[HSE12] HfPdGeSi (Pmn21): computed band gap = 0.00 eV
[HSE06] Cu₂HgSnS₄ (I4̄2m): computed band gap = 0.73 eV; vs measured: band gap 0.83 eV (powder, UV/Vis/NIR diffuse reflectance)